Formula; Symmetry; Case; Functional; Remark; Result; expt.
the reaction CH2C(O)CHC(CH2)O* + O* → CH2C(O)CHC(CH)O* + OH* on Ru(0001); -; -; rev-vdW-DF2; not checked against measurements; reaction energy E_rxn, non-interacting separate adsorbates 1.16 eV; -
rutile SnO2; #136; substitutional fluorine impurity at the oxygen site paired with a vacancy on the oxygen sublattice, in its lowest form at each charge; HSE06 hybrid DFT; "the pair may not be bound; not checked against measurements"; "lowest of the three principal elastic dipole components, charge +3, Fermi level pinned to the VBM (positive = lattice dilation) -13.1 eV; elastic dipole tensor, middle principal component, q = +3, EF at VBM, positive if the defect expands the lattice 9.6 eV; P_max(q = +3, EF = E_VBM), largest eigenvalue of the elastic dipole tensor (positive = expansion) 17.0 eV"; -
α-cristobalite SiO2 cut along the (101) plane and hydroxylated to 4.9 Q³ Si–OH groups per nm²; -; etch step (*O)3SiH + HF(g) → (*O)3SiF + H2(g) (HF replacing H), 1.63 nm² cell; HSE06-D3(BJ)//r²SCAN+rVV10 with a CCSD(T) cluster correction; not checked against measurements; "energy of adsorption before reaction (negative = favourable) -0.63 eV; E(separated products) − E(separated reactants) -1.41 eV; final-state energy relative to the separated reactants (products still adsorbed) -1.48 eV; desorption energy E_des of the volatile product 0.07 eV"; -
amorphous Al2O3 surface bearing 7.2 OH groups per nm²; -; "reaction [C4H7O2]* + MoCl5 → Cl* + [C4H7O2]MoCl4* at a full inhibitor layer of butanoic acid (bound by nPrCOOH + OH* → C4H7O2* + H2O; 4.5 per nm²), 1.11 nm² cell, gas at 10 Pa"; transition-state theory on rev-vdW-DF2//r²SCAN+rVV10; "not checked against measurements; from a constrained structure, not a true saddle; one patch of a glass that a learned potential made; the constraint may raise the top; the slab has a lower form; with estimated vibrations"; "Arrhenius activation energy for reaction from the adsorbed state (400 °C) 0.90 eV; log10 of the surface reaction rate constant relative to the adsorbed state, k in s⁻¹, T = 400 °C 3.6; log10 of forward reaction events per site per second at 400 °C, disregarding the reverse reaction -6.1"; -
reaction IrF2Cl2⁺(g) → IrF2Cl(g) + Cl⁺(g); -; -; ωB97M-V//ωB97X-D3(BJ); "not checked against measurements; a ground state's spin is unsure"; fragmentation energy at 0 K 4.69 eV; -
bare copper(111); -; tetrakis(dimethylamido)molybdenum adsorbed, 0.88 nm² cell; transition-state theory on optB88-vdW//r²SCAN+rVV10; "not checked against measurements; crowded by its periodic images"; "Arrhenius activation energy Ea,des for desorption of the intact molecule, T = 250 °C 1.32 eV; 150 °C rate constant for desorption as the intact molecule, as log10(k/s⁻¹) 5.9; 250 °C rate constant for desorption as the intact molecule, as log10(k/s⁻¹) 8.9; 350 °C rate constant for desorption as the intact molecule, as log10(k/s⁻¹) 10.9; 450 °C rate constant for desorption as the intact molecule, as log10(k/s⁻¹) 12.4"; -
N dopant at the O site of amorphous In-Zn-O with cation ratio In:Zn = 2:1; -; at an O site originally bonded to In at 2.07 Å, In at 2.15 Å, In at 2.23 Å, In at 2.52 Å, Fermi level at the conduction band minimum, against ½N2 and ½O2; HSE06 (relaxed in HSE06); "a learned potential made the glass; not checked against measurements, and a related check on crystals missed; one site in one model"; "formation energy of the defect in the +1 charge state 4.57 eV; formation energy of the defect in the 0 charge state 4.64 eV; formation energy of the defect in the -1 charge state 4.16 eV"; -
aqueous-phase Si-H cleavage reaction between HF and the Si(SiH3)(OH)2-H cluster representing silicon; -; 3 further explicit waters, etchant at 1 mol/L, associative path; DLPNO-CCSD(T)/CBS//B3LYP-D4 plus ωB97M-V/SMD solvation; this method missed its lab check; "G(reactant complex) − G(separated reactants) at 25 °C 19.8 kJ mol⁻¹; activation free energy ΔG‡ from the isolated reactants to TS1 at 25 °C (H transfer with formation of the Si-F bond) 61.7 kJ mol⁻¹; free energy of the adduct intermediate relative to the isolated reactants at 25 °C 53.5 kJ mol⁻¹; ΔG‡ of TS2 (Si–H scission with H transfer, 25 °C) measured from the separated reactants 71.7 kJ mol⁻¹; ΔG of the product complex vs. separated reactants (25 °C) -95.1 kJ mol⁻¹"; -
MoCl adsorbed on Si-terminated tetragonal MoSi2(112) precovered with 12.1 O per nm²; -; 1.24 nm² cell; rev-vdW-DF2; "the surface itself rearranges; the layer rearranges into a higher form than its reference, and a lower one may exist; an adsorbed atom has sunk below the surface; the layer has a lower arrangement that the search missed; may include a further rebuilding of the surface"; "shortest Mo–Si bond length between adsorbate and surface 2.49 Å; d_min(Mo_ads-Mo_surf) 2.64 Å; shortest Cl–Si bond length between adsorbate and surface 2.21 Å; d(Mo–Cl) in the adsorbate 2.55 Å"; -
zinc-blende InP; -; vacancy on the indium sublattice, charge -2, spin 1/2, about C3v symmetry, nucleus: In with 4 P at 2.51 to 2.59 Å, 4.9 Å from the atom with the most spin, mean of 6 alike; r²SCAN on HSE06 geometries; -; local spin population from Voronoi analysis 0.000 electrons; -
IrSi; Pnma; 0.2 at.% excess Ir; RPBE + dilute-defect thermodynamics; "the same calculation in r2SCAN missed its lab check on diffusion in compounds; the perfect crystal would probably distort at 0 K; a lower path may exist; the crystal distorts easily, so it may depend on the cell; may not be converged with the cell's size"; "c-axis effective activation energy for diffusion mediated by Ir vacancies at 300 °C, E_f + Em 5.36 eV; c-axis effective activation energy for diffusion mediated by Si vacancies at 300 °C, E_f + Em 2.29 eV; Arrhenius activation energy of Dc for the Ir antisite-vacancy pair at 300 °C, including defect formation and migration 1.89 eV; Arrhenius activation energy of Dc for the Si antisite-vacancy pair at 300 °C, including defect formation and migration 10.15 eV; effective Ea of diffusion by the divacancy mechanism at 300 °C, c direction, sum of formation and migration energies 4.65 eV; Ea,eff for Ir_i-mediated diffusion along [001] at 300 °C (formation + migration) 2.94 eV"; -
non-crystalline In-Ga oxide of metal composition In:Ga = 2:1; -; "O atom (bonded to 3 In and 1 Ga; 3.33 Å from the defect) at an O vacancy (charge +2; the missing O was bonded to 1 In and 2 Ga; nearest metals Ga at 2.1 Å, In at 2.4 Å, Ga at 2.6 Å, In at 3.3 Å and In at 3.3 Å)"; LAK on r²SCAN geometries; "such values missed their lab check; a learned potential made the glass"; nuclear quadrupole coupling constant C_Q of ¹⁷O 1.32 MHz; -
the gas-phase reaction MnCp2 + HF → MnCpF + CpH; -; -; transition-state theory on PBE0-D3(BJ); "not checked against measurements; a ground state's spin is unsure; the reactants first form a complex; the barrier from the reactants' complex may be much higher"; "log10 k_eff (s⁻¹) per molecule at 100 Pa co-reactant pressure and 200 °C 3.5; log10 k_eff (s⁻¹) per molecule at 100 Pa co-reactant pressure and 300 °C 3.3; log10 k_eff (s⁻¹) per molecule at 100 Pa co-reactant pressure and 400 °C 3.2"; -
AlMe3 adsorbed on fluorinated anatase TiO2(101), with 5.2 terminal F and 5.2 bridging F per nm²; -; coverage 0.86 per nm², intact; rev-vdW-DF2//r²SCAN+rVV10; "not checked against measurements; the gap nearly closes, so it's sensitive to the cell and method; counts from the monomer, though the vapour can be largely dimers; at best metastable, as a reacted form is lower in r2SCAN+rVV10"; ΔE_ads (negative means binding) -0.71 eV; -
substitutional antimony on an zirconium site in a-Zr61Ni39; -; mean over sites; PBEsol on r²SCAN geometries; "not checked against measurements; a learned potential made the glass; only 1 site gave a value; sites were chosen for an easy hop of the host's atom"; "attractive interaction energy with a neighbouring Zr vacancy (negative if repulsive) 0.23 eV; hopping barrier to a neighbouring vacant Zr site 0.63 eV"; -
gas-phase dissociative electron attachment e⁻ + FeCp(SiH3)(CO) → FeCp(CO)⁻ + SiH3; -; -; B2GP-PLYP-D3(BJ)//ωB97X-D3(BJ); "not checked against measurements; spin-contaminated"; Eth (thermochemical, 0 K) 1.70 eV; -
amorphous InGaZnO4 bearing 6.9 OH groups per square nanometer; -; "surface Ga atom (bonded to 5 O; 4.4 Å below the adsorbate-free surface's top heavy atom) beside intact adsorbed SiHCl3, coverage 0.86 per nm²"; r²SCAN ΔSCF on r²SCAN+rVV10 geometries; "its lab check passed, but had no case like this; one small patch, and a learned potential made the glass; the surface is metastable, as it has a lower form; at best metastable, as a reacted form is lower; a bond of the surface opens"; "XPS chemical shift of Ga 2p3/2 from the substrate component 0.11 eV; Ga 2p3/2 XPS shift due to initial-state effects, measured from the substrate's own peak -0.03 eV; Ga 2p3/2 final-state shift vs. the substrate line 0.14 eV"; -
SiMe2Cl2 adsorbed on bare CoSi2(111), ending in a Si-Co-Si trilayer; -; coverage 0.91 per nm², reacted: split into SiC2H6Cl (on Co) and Cl (on Co and Si), 1 Si-Cl bond opened; r²SCAN+rVV10; "not checked against measurements; other products may be lower"; adsorption energy of the reacted state relative to the gas-phase molecule (negative if exothermic) -1.22 eV; -
the second transition state in the aqueous cleavage of the Si-N bond of Si(NH2)3-NHSiH3 (a cluster model of silicon nitride) by HF; -; "3 further explicit waters, etchant at 1 mol/L, associative path; at this point: H transfer"; B3LYP-D4/C-PCM; -; "length of the Si–N bond to the leaving group 1.851 Å; unsigned wavenumber of the imaginary mode 276 cm^-1"; -
elementary step CH3N(C)CH3* → N(CH3)2* + C* on NiAl(110) with mixed Al/Ni termination; -; -; rev-vdW-DF2; not checked against measurements; reaction energy E_rxn, non-interacting separate adsorbates 0.26 eV; -
amorphous Ga2O3; -; O atom (bonded to 3 Ga at 1.86 to 1.89 Å), defect-free, quenched sample 4; LAK on r²SCAN geometries; "such values missed their lab check; a learned potential made the glass"; nuclear quadrupole coupling constant C_Q of ¹⁷O 5.37 MHz; -
ZrB2; #191; -; r2SCAN meta-GGA; -; "lattice parameter along the a axis 3.168 Å; lattice constant c 3.551 Å"; a = 3.169, c = 3.53 Å
an O vacancy near the interface of amorphous HfO2 on amorphous InGaZnO4; -; 2.4 Å into the amorphous InGaZnO4 from interface 1, total charge +1, reaction: H in the O vacancy → the vacancy + H on a nearby anion; HISS + transition-state theory with a kT/h prefactor; "one path at one site in one model; not checked against measurements"; "log10 kf (kf in s⁻¹, ZPE-corrected) at 125 °C -5.0; log10 kf (kf in s⁻¹, ZPE-corrected) at 400 °C 2.5"; -
H at the Rh/SiO2 coincidence phase boundary, (111) plane of Rh against the O-terminated (0001) plane of α-quartz SiO2; -; one solute atom per 0.81 nm², matched at 13:4 surface cells, rotated by 13.9°, SiO2 strained by -1.5% and -1.5%; r2SCAN meta-GGA; "not checked against measurements; an idealized interface, with no sites tried inside the SiO2"; E_seg,min (from a bulk Rh interstitial site, negative if bound) -1.25 eV; -